We ran DFT-HSE06 on Na2YKI5Br (space group No. 1) and found that its computed smallest valence-to-conduction band gap at the same k-point is 4.588 eV.
We ran r²SCAN+D3(BJ) on PtSSe (space group No. 12) (+1.2% biaxial strain in the (100) plane) and found that its strain energy per atom is 3.734 meV atom⁻¹ and its avg. in-plane stress (+ = tension) is 2.333 GPa.
When CsKNb2O6 (space group No. 160) is calculated with DFT (LDA) (remark: doubtful: it includes the strain energy of another functional's geometry), the heat of formation is -2.71 eV atom⁻¹.
When D022 TaAl3 (+0.75% shear strain between [100] and [001]) is calculated with DFT-PBEsol, the near-Fermi-level density of states (DOS, window half-width ≈ 0.2 eV) is 0.169 states/eV per atom, the mean Fermi speed is 3.277 10⁵ m/s, the strain energy per atom is 0.300 meV atom⁻¹ and the shear stress σs is 0.824 GPa.
We ran DFT-HSE06 on CoNiCu10 (space group C2/m) and found that its computed E_gap is 0.00 eV.
We ran DFT-PBEsol on MnIn2 (space group No. 123) (remark: without LO-TO splitting) and found that its highest-frequency Γ mode without LO–TO splitting is 248 cm^-1.
When LaScSe2 (space group No. 123) (on the lattice of YScSe2) is calculated with DFT-PBEsol, the computed E_gap is 0.00 eV.
We ran DFT-PBEsol on SnGe4Pb7 (space group P3m1) and found that its computed E_gap is 0.00 eV.
We ran N12 on MgSiO3 (space group No. 161) and found that its heat of formation is -2.66 eV atom⁻¹. Experimentally, MgSiO3 (I) has a formation enthalpy of -1548.9 kJ/mol (298.15 K, HF solution calorimetry).
We ran r²SCAN+SOC on YScRuAg (space group No. 99) and found that its computed E_gap is 0.00 eV.
When GeTe2 (space group No. 43) (+1.5% biaxial strain in the (001) plane) is calculated with DFT-r2SCAN (remark: without LO-TO splitting), the highest-frequency Γ mode without LO–TO splitting is 256 cm^-1.
When SrZnOTe (space group No. 186) (+1.5% biaxial strain in the (10-10) plane) is calculated with DFT-PBEsol (remark: without LO-TO splitting), the highest-frequency Γ mode without LO–TO splitting is 562 cm^-1.
When Ca2Mg2AgAu3Zn2 (space group No. 5) is calculated with MACE-MPA-0 (machine-learned potential), the largest normal-mode wavenumber at the simulation cell's Brillouin-zone center is 225.1 cm^-1 and the energy of mixing ΔE_mix (reference states: CaMgAu2Zn and CaMgAg2Zn, both in space group I-4m2) is -2.961 meV atom⁻¹.
When Fe6AlGe (space group No. 123) is calculated with vdW-DF-cx+SOC, the near-Fermi-level density of states (DOS, window half-width ≈ 0.2 eV) is 0.524 states/eV per atom, the maximum atom-resolved spin moment is 2.297 μ_B and the max. abs. orbital moment on a single atom is 0.063 μ_B.
We ran DFT-PBEsol on TaMoN2 (space group No. 150) and found that its average volume per atom is 10.9 Å^3/atom.
When Ti2TaMo3 (space group Cmmm) (-1% uniaxial strain along [100]) is calculated with DFT-r2SCAN, the average volume per atom is 16.0 Å^3/atom.
When MgPtO3 (space group No. 63) is calculated with DFT-HSE06 (remark: without LO-TO splitting), the highest-frequency Γ mode without LO–TO splitting is 754 cm^-1.
When D03-ordered Fe3Al (+2% biaxial strain in the (001) plane) is calculated with HSE12s, the computed E_gap is 0.00 eV. When unstrained Fe3Al (Fm-3m) is measured, the band gap is 0 eV (metallic, no gap).
When In2GaAlP4 (space group Pm) is calculated with DFT (LDA), the softest optical mode frequency at q = 0 (negative if unstable) is 52.42 cm^-1.
When PtAu3 (space group No. 12) (+1.2% biaxial strain in the (001) plane) is calculated with DFT-r2SCAN, the cell length a is 9.620 angstrom, the b lattice parameter is 2.975 angstrom, the c-axis lattice parameter is 4.857 angstrom, the density ρ is 19.21 g/cc, the average nearest-neighbor distance is 2.838 angstrom and the d_min(Pt–first shell) is 2.843 angstrom.
We ran rVV10 on L12-ordered Ni3Co and found that its magnetization M is 0.92 Bohr magnetons per atom. Experimentally, Co0.25Ni0.75 (alloy, fcc, Fm-3m) has a saturation moment per atom of 0.876 μB (298 K).
We ran DFT-HSE06 on α-PbO2-type GeO2 (space group No. 60) and found that its average volume per atom is 9.1 Å^3/atom. In the lab, GeO2 (P42/mnm) shows a volume of 9.22 Å³/atom (diffraction).
When NiGaAs (space group No. 216) is calculated with PBEsol+DMFT, the max. long-lived d moment (PM state) is 0.044 μ_B, the largest unscreened (instantaneous) d-shell local moment is 0.978 μ_B and the quasiparticle mass renormalisation is 1.127.
When SrMgZn2Ge2 (space group No. 164) (-2.4% biaxial strain in the (0001) plane) is calculated with DFT (LDA), the near-Fermi-level density of states (DOS, window half-width ≈ 0.2 eV) is 0.175 states/eV per atom.